DFT results

- stannite copper manganese tin sulfide, -0.5% uniaxial strain along [001]: LDA density of states within about 0.2 eV of the Fermi level 0.181 states/eV per atom, spin polarisation near the Fermi level 28.02 %, largest spin moment on one atom 4.163 μB; vs observed: unstrained Cu2MnSnS4 (I-42m): ordered moment 4.28 μB (single crystal, for Mn, 2 K, single-crystal neutron diffraction)
- MnAu3Mg in P21/m, no. 11: SevenNet-0 (machine-learned potential) lowest optical phonon at the zone centre (negative if imaginary) 31.90 cm⁻¹